CsNaSb₂Sn₂ (space group P-3m1) by PBEsol → mean atomic volume 34.2 Å³ per atom
ordered InAs₀.₂Sb₀.₈ (space group Cm) by SOGGA → mean atomic volume 32.9 Å³ per atom
Au₃TaTe₄ (space group P-43m) by PET-OMat-S (machine-learned potential) → mean atomic volume 32.4 Å³ per atom
Cs₂S₄SnTh (space group P2/m) by PBEsol → mean atomic volume 30.5 Å³ per atom
Cu₃In₂O₆Sc (space group C2/m) by LDA → mean atomic volume 12.9 Å³ per atom
Ta₃W₅ (space group Im-3m) by PET-OMat-S (machine-learned potential) → mean atomic volume 16.8 Å³ per atom
SrGa3Si (space group I4mm) by HSE06 → mean atomic volume 21.0 Å³ per atom
As₂BrCa₄Cl (space group P2/m) by HSE06 → mean atomic volume 27.9 Å³ per atom
cubic BaF2 (space group Fm-3m) by PBEsol → mean atomic volume 19.2 Å³ per atom; vs measured: volume 19.86 Å³/atom (diffraction)
CdHgMg₂Te₅Zn (space group Cm) by LDA → mean atomic volume 32.1 Å³ per atom
GeTaV (space group P4/nmm) by PBEsol → mean atomic volume 14.9 Å³ per atom
SiTi (space group P4/mmm) by PET-OMat-S (machine-learned potential) → mean atomic volume 14.5 Å³ per atom